DFT results

We ran PBE+SOC on face-centered cubic gold and found that its density of states within about 0.2 eV of the Fermi level is 0.298 states/eV per atom and its mean Fermi velocity is 12.93 10⁵ m/s.
We ran LDA on Cr3Si-type PtMo3 and found that its volume is 15.0 Å³ per atom. Experimentally, PtMo3 (Pm-3n) has a volume of 15.50 Å³/atom (diffraction).
We ran HSE06@PBE on monoclinic RbTaO3 [C2/m] (+1.2% uniaxial strain along [010]) and found that its calculated band gap is 5.36 eV.
When cubic cesium germanium iodide is calculated with GW (G0W0@PBE), the calculated band gap is 0.78 eV. When CsGeI3 (perovskite) is measured, the band gap is 1.63 eV.
When rhombohedral NbZrCSi [R3m] is calculated with PET-OMAD-S (machine-learned potential), the bulk modulus is 162 GPa.
We ran LDA on montroydite (HgO) [Pnma] (remark: doubtful: it includes the strain energy of another functional's geometry) and found that its formation energy is -0.44 eV per atom. In experiments on it, the formation enthalpy is -21.6 kcal/mol (red, 298 K).
We ran B3LYP on tetragonal CdKSb [P4/nmm] ((001) in-plane biaxial strain of -2%) and found that its calculated band gap is 0.79 eV.
When K2Te [Fm-3m] is calculated with vdW-DF-cx, the volume is 45.3 Å³ per atom. Experimentally, it has a volume of 45.15 Å³/atom (diffraction).
We ran GGA-PBEsol on hexagonal ZnSc2GeO6 [P-6m2] and found that its electron effective mass is 0.41 electron masses.
We ran GGA-PBEsol on tetragonal InCsCl4 [P4_2/nmc] ((001) in-plane biaxial strain of -2.25%) and found that its calculated smallest direct gap is 3.730 eV.
We ran r²SCAN on AuPb4 [Ccce] (+3.6% shear strain between [100] and [001]) and found that its density of states within about 0.2 eV of the Fermi level is 0.472 states/eV per atom.
When tetragonal ordered GaP0.4As0.6 [I-4m2] (+1% strain along [100], no Poisson relaxation) is calculated with revTPSS, the calculated smallest direct gap is 0.729 eV. As measured, unstrained GaP0.4As0.6 (alloy, F-43m) has a band gap of 1.91 eV (300 K).
We ran PET-MAD-S 1.6 (machine-learned potential) on orthorhombic InZn8Y2Na [Pmm2] (remark: without LO-TO splitting) and found that its highest zone-center phonon is 239 cm⁻¹.
We ran GGA-PBE on rhombohedral ordered Cd0.125Zn0.875Te [R3m] ((0001) in-plane biaxial strain of +1%) and found that its hole mass (harmonic mean over directions) is 0.264 m_e, its energy relative to the unstrained cell is 1.463 meV/atom and its mean in-plane stress, positive in tension is 0.837 GPa.
We ran rev-vdW-DF2 on alpha-zirconium [P6_3/mmc] (remark: doubtful: it includes the strain energy of another functional's geometry) and found that its energy relative to the P6/mmm structure is 8.14 meV/atom.
When PbSiAs2 [R3m] is calculated with rev-vdW-DF2, the formation energy is 0.13 eV per atom.
We ran rigid-ion Morse (force field) on tetragonal ordered Ba0.5Sr0.5TiO3 [P4/mmm] (+3% axial strain in the [001] direction) and found that its energy relative to the unstrained cell is 4.676 meV/atom and its uniaxial stress, positive in tension is 3.922 GPa.
When rhombohedral ordered Cd0.8Hg0.2Te [R3m] is calculated with PET-MAD-S 1.6 (machine-learned potential), the formation energy is -0.51 eV per atom.
We ran PBE+D3 on orthorhombic AgInO [Cmme] and found that its density of states within about 0.4 eV of the Fermi level is 0.138 states/eV per atom and its highest zone-centre vibration of the computed cell is 434.1 cm⁻¹.
When tetragonal ordered SrHf0.5Zr0.5O3 [P4/mcc] ((001) in-plane biaxial strain of +1.5%) is calculated with GGA-PBE, the energy relative to the unstrained cell is 5.187 meV/atom and the mean in-plane stress, positive in tension is 4.022 GPa.
When cubic titanium orthosilicate [F-43m] is calculated with GGA-PBE, the volume is 20.9 Å³ per atom.
When trigonal ZrSSe [P3m1] is calculated with PBE+D3(BJ), the volume is 23.1 Å³ per atom.
We ran GGA-PBEsol on orthorhombic Bi3TiHfCu [Pmm2] and found that its density is 11.60 g/cm³, its mean distance to the nearest neighbour is 2.884 Å, its lattice constant a is 3.871 Å, its lattice constant b is 3.990 Å, its lattice constant c is 8.500 Å and its mean distance from the Bi site to its first shell of neighbours is 2.912 Å.
We ran GGA-PBEsol on tetragonal TaAlCa2O6 [P4/mmm] and found that its volume is 11.6 Å³ per atom.
We ran LDA on trigonal ordered In0.5Ga0.5P0.5As0.5 [P3m1] (sheared by +3.6% between the [1-100] and [11-20] axes) and found that its energy relative to the unstrained cell is 3.290 meV/atom and its shear stress is 1.275 GPa.
We ran GGA-PBE on orthorhombic W3Ta [Ama2] (+2.25% axial strain in the [001] direction) and found that its lattice constant a is 5.114 Å, its lattice constant b is 7.161 Å, its lattice constant c is 7.423 Å, its density is 17.89 g/cm³, its mean distance to the nearest neighbour is 2.630 Å and its shortest distance from W to its first shell of neighbours is 2.557 Å.
We ran GGA-PBEsol on a freestanding sheet of nickel oxide and found that its work function is 4.97 eV.
When cubic AlCuNiCo [F-43m] is calculated with GGA-PBE (remark: not the ground state), the magnetic moment is 0.23 μB per atom.
When hexagonal GST-147 ((0001) in-plane biaxial strain of +2.4%) is calculated with rVV10, the lattice constant a is 4.483 Å, the lattice constant c is 23.34 Å, the density is 5.940 g/cm³, the mean distance to the nearest neighbour is 3.100 Å, the shortest distance from Ge to its first shell of neighbours is 3.089 Å and the longest distance from Ge to its first shell of neighbours is 3.089 Å. In the lab, unstrained GeSb4Te7 (hexagonal, P-3m1) shows a = 4.21, c = 23.65 Å. In the lab, unstrained GeSb4Te7 (trigonal, P-3m1) shows a density of 6.503 g/cm³ (calculated from lattice parameters).
We ran GGA-PBEsol on Ga [Cmce] (-1.5% biaxial strain in the (001) plane) and found that its longest distance from Ga to its first shell of neighbours is 2.737 Å and its strain normal to the (001) plane is 1.144 %.
When full-Heusler AlRu2Ta (lattice fixed to that of MoRu2Al) is calculated with MACE-MPA-0 (machine-learned potential), the shear modulus (Hill average) is 165.8 GPa, the Young's modulus (Hill average) is 429.8 GPa, the elastic constant C11 is 568.9 GPa, the elastic constant C12 is 242.5 GPa, the elastic constant C44 is 167.6 GPa and the Poisson's ratio (Hill average) is 0.296.
When orthorhombic Al2YLaO6 [Imm2] ((001) in-plane biaxial strain of +1.5%) is calculated with HSE06@PBE, the calculated smallest direct gap is 6.191 eV.